First-principles data

| Crystal | Symmetry | System | measured | Method | Calculated minimum direct energy gap [eV] |
|---|---|---|---|---|---|
| Ga2AlP3 | I-4m2 | - | - | PBE+D3(BJ) | 1.789 |
| orthorhombic GeS | Pnma | sheet, 4 layers | bulk GeS (Pnma): smallest direct gap = 1.6 eV (single crystal, room-temperature absorption) | HSE06@PBE | 1.939 |